DFT results

HSE06 predicts that LiIrTe2 (space group P63/mmc) (remark: doubtful) has a hole effective mass mh* harmonically averaged over directions of 0.458 mₑ.
r²SCAN gives BaCaAg2Sn2 (space group #44) ((100) biaxial strain, ε = -1.5%) a density of states within about 0.2 eV of the Fermi energy of 0.267 states/eV per atom, an elastic strain energy of 3.133 meV per atom and a mean in-plane normal stress in the tension-positive convention of -1.222 GPa.
PBEsol gives Cu3TaSe4 (copper tantalum selenide) (space group #215) a Poisson's ratio (Hill) of 0.409, a longitudinal sound speed in the polycrystalline material of 3.785 km s⁻¹, a transverse wave speed cT in a polycrystalline solid of 1.483 km s⁻¹ and a Debye temperature derived from elastic moduli of 180.7 K.
BLYP gives ordered Ta0.5Nb0.5W2 (space group #164) a ΔHf of -0.07 eV atom⁻¹.
r²SCAN predicts that Pd7Ga (space group Fm-3m) has a lowest optical-branch frequency at the BZ center (negative for an imaginary mode) of 52.26 cm⁻¹, a total EPC strength λ of 0.341 and an electron mean free path at 300 K of 5.295 nm.
MACE-MPA-0 (machine-learned potential) gives NbNiAl (space group F-43m) an arithmetic mean of the Voigt and Reuss shear moduli of 62.50 GPa, a polycrystalline Young's modulus (Hill) of 164.0 GPa, an elastic stiffness coefficient c11 of 228.3 GPa, an elastic stiffness coefficient c12 of 103.8 GPa, an elastic stiffness coefficient c44 of 62.66 GPa and a Poisson's ratio (Hill) of 0.312.
PBEsol predicts that SrSn2 (space group #164) has an elastic stiffness coefficient c33 of 43.13 GPa, an elastic stiffness coefficient c44 of 27.99 GPa, a Drude ħω_p (rms average over x, y and z) of 1.800 eV, an in-plane Drude plasma frequency of 2.005 eV, a ħω_p,c of 1.294 eV and a mean ρ0 × λ over crystal directions of 86.44 10⁻¹⁶ Ω m².
r²SCAN predicts that Cd5HgSe4Te2 (space group #156) (+4.5% strain along the [11-20] axis, no transverse cell relaxation) (remark: without LO-TO splitting) has a highest-frequency Γ mode without LO–TO splitting of 182 cm⁻¹.
GFN1-xTB (tight binding) predicts that PbSe2 (lead diselenide) (space group #140) (P = 0.5 GPa) has a volume of 23.2 Å3/atom.
SevenNet-l3i5 (machine-learned potential) gives Y2BiO2 (space group #139) ((100) biaxial strain, ε = -2.4%) a lowest optical-branch frequency at the BZ center (negative for an imaginary mode) of 62.43 cm⁻¹.
PBEsol gives Ta3Al5 (space group #47) a density of states within about 0.2 eV of the Fermi energy of 0.498 states/eV per atom, an arithmetic mean of the Voigt and Reuss shear moduli of 77.75 GPa, a polycrystalline Young's modulus (Hill) of 198.8 GPa, a Poisson's ratio (Hill) of 0.279, a longitudinal sound speed in the polycrystalline material of 5.367 km s⁻¹ and a transverse wave speed cT in a polycrystalline solid of 2.973 km s⁻¹.
r2SCAN+D3(BJ)-ATM gives Cd2Si2P3Sb (space group #5) a calculated min. direct gap of 1.122 eV.
r²SCAN predicts that Cd2GeO4 (cadmium orthogermanate) (space group #12) (same cell size and shape as Cd2HfO4) (remark: doubtful) has an average high-frequency dielectric constant of 5.600 and a directionally averaged long-wavelength refractive index of 2.366.
MACE-MPA-0 (machine-learned potential) gives Cs2AuAs (space group #63) (P = 4 GPa) a volume of 32.1 Å3/atom.
r²SCAN predicts that In2O3 (space group C2/m) (on the lattice of Sc2O3) (remark: without LO-TO splitting) has a highest-frequency Γ mode without LO–TO splitting of 743 cm⁻¹. Experiment gives In2O3 (Ia-3) a highest zone-centre phonon of 636 cm⁻¹ (at 10 K, by Raman spectroscopy, on a single crystal).
AM05 predicts that TiNiGe (space group #62) ((001) biaxial strain, ε = -0.75%) has a volume of 13.4 Å3/atom.